Computed values

formula & symmetry & functional & remark & computed band gap [eV] & measured \\
\hline
GeP & R3m & hybrid DFT (HSE06) & doubtful & 0.4 & GeP (C2/m): band gap 0.9 eV \\